Simulation summary

At the HSEsol level, an atomically thin sheet of GeAsSe in #52 (2 layers) shows a conduction band minimum below the vacuum level of 3.75 eV.

According to DFT (LDA), an atomically thin sheet of 3R-molybdenum diselenide (3 layers) has a cleavage energy Ecl of 0.23 J m⁻².

According to DFT (LDA), the (112̄0) face of gallium aluminum nitride Ga₂AlN₃ in #156 (4.7 Å film) has a conduction band minimum below the vacuum level of 4.26 eV.

According to DFT (PBEsol), a (110) film of InP (about 8 Å thick, with Ga for the outermost In) has an average nearest-neighbor distance of 2.502 Å, a vertical height h between the lowest and highest atoms of 5.837 Å and a nearest-neighbour distance from a substitution site to the rest of the slab of 2.426 Å.

At the DFT (LDA) level, the (010) face of Ge₂BiSbTe₅ in #8 (9.1 Å film) shows an ionization potential (IP) of 4.83 eV.

At the DFT (PBE) level, the (11-20) surface of Cd5SSe2Te2 in R3m (4.5 Å film) shows an ionization potential (IP) of 5.64 eV.

At the LDA (VWN) level, the yttrium nickel silicide YNi₂Si₂ in #139 shows a density of electronic states g(E) within roughly 0.2 eV on either side of the Fermi level of 0.624 states/eV per atom.

At the HSEsol level, a (001)-oriented film of Pt₂GeSi (about 11 Å thick (on the ordered crystal's own axes), with Sn for the outermost Si) (remark: doubtful: this k-mesh is coarse for a metal) shows an E_vac − EF of 4.44 eV.

At the DFT (LDA) level, LiSi₂N₃ in #36 shows a cell volume per atom of 9.5 Å^3/atom.

At the SCAN level, Bi substituting for Se (site 3 of 3) in a sheet of Sb4Se3Te3 (1 in 6) (remark: doubtful) shows an E_vac − EF of 5.15 eV.

According to DFT (LDA), the (001) surface of Ni3Sn2Bi2 in C2/m (15.6 Å film) has a surface energy γ of 0.81 J m⁻².

According to HSE06@PBE, an atomically thin sheet of MoSSe in #164 (1 layer) (remark: doubtful) has a conduction band minimum below the vacuum level of 3.91 eV.

At the MACE-MPA-0 (machine-learned potential) level, the Nb-Co-Al compound NbCo₂Al in #123 shows a lowest optical-branch frequency at the BZ center (negative for an imaginary mode) of 129.0 1/cm.

At the DFT (LDA) level, the (110) face of cubic boron phosphide (6.4 Å film) shows a surface energy γ of 2.39 J m⁻².

Experiment gives ScAlO3 (Pnma) a volume of 9.30 Å³/atom (283 K, diffraction). At the MACE-MPA-0 (machine-learned potential) level, ScAlO3 in R-3 shows a cell volume per atom of 10.3 Å^3/atom.

According to PBE0@PBE, the Bi_As defect (site 3 of 7) in gallium aluminum arsenide Ga₄Al₃As₇ in #8 (1 in 21) has a calculated largest spacing between adjacent energy levels near the Fermi level of 1.899 eV and a calculated ε(lowest unoccupied) − ε(highest occupied) of 1.899 eV.

According to DFT (PBE), AlBNP in #156 has a cell volume per atom of 11.6 Å^3/atom.

At the PW91 level, the (010) face of niobium titanium oxide Nb₃TiO₈ in #65 (3.5 Å film) shows a density of electronic states g(E) within roughly 0.2 eV on either side of the Fermi level of 0.627 states/eV per atom.

According to DFT (PBEsol), the (112̄0) face of cadmium zinc oxide CdZnO₂ in #156 (6.8 Å film) has a conduction band minimum below the vacuum level of 4.97 eV.

According to rev-vdW-DF2, the neutral Al_Ru defect in Ru-Al compound RuAl₂ in #139 (27-atom cell, Al-rich) (remark: doubtful: it includes the strain energy of another functional's geometry) has an E_f of 0.64 eV.

At the DFT (LDA) level, the (110) face of L10 CoNi in #123 (10.3 Å film) (remark: doubtful: it includes the strain energy of another functional's geometry) shows a surface energy γ of 3.06 J m⁻².

According to DFT (r2SCAN), the P_C defect in Hf₄C₃N in #221 (1 in 12) has a cell parameter a of 4.645 Å, an average of the 6 shortest interatomic distances from the doping site of 2.442 Å and a relative change in volume per atom of 2.715 %.

According to DFT (r2SCAN), the (112̄0) face of HgZnSeTe in #156 (4.3 Å film) has a conduction band minimum below the vacuum level of 3.38 eV.

At the BLYP level, a sheet of AgBiPCl (under +1% of biaxial strain in its plane) (remark: doubtful) shows an ionization potential (IP) of 3.69 eV.

According to PET-MAD-S 1.6 (machine-learned potential), the (010) surface of MgZn3O4 in Cm (8.1 Å film) has a surface energy γ of 1.26 J m⁻².

At the DFT (PBEsol) level, the (100) face of PbBr₂ (lead bromide) in #136 (10.6 Å film) shows a conduction band minimum below the vacuum level of 4.08 eV.

At the DFT (PBE) level, the (112̄0) face of Ga₂Al₃P₃As₂ in #160 (7.9 Å film) shows an ionization potential (IP) of 5.42 eV.

According to PBE+D3(BJ), the neutral Hfᵢ defect in HfTe₂ (hafnium ditelluride) in #164 (under +1.2% of biaxial strain in the (0001) plane, 27-atom cell, Te-rich) has an E_f of 1.92 eV.

According to DFT (PBE), the (100) surface of GaAl4P5 in I-4 (4.4 Å film) has a surface energy γ of 1.13 J m⁻².

As measured, WO2 (P21/c) has a formation enthalpy of -570 kJ/mol (298 K). At the DFT (PBEsol) level, WO₂ (tungsten dioxide) in #14 shows a formation energy from the elements of -1.74 eV/atom.

At the rVV10 level, the tungsten molybdenum vanadium sulfide WMo₂VS₈ in #8 (remark: doubtful) shows a density of electronic states g(E) within roughly 0.4 eV on either side of the Fermi level of 0.246 states/eV per atom.

At the DFT (LDA) level, the neutral Brᵢ defect in BaClBr in #129 (24-atom cell) (remark: doubtful) shows a total magnetic moment per cell of 0.333 μ_B and a maximum spin magnetic moment on a single atom of 0.128 μ_B.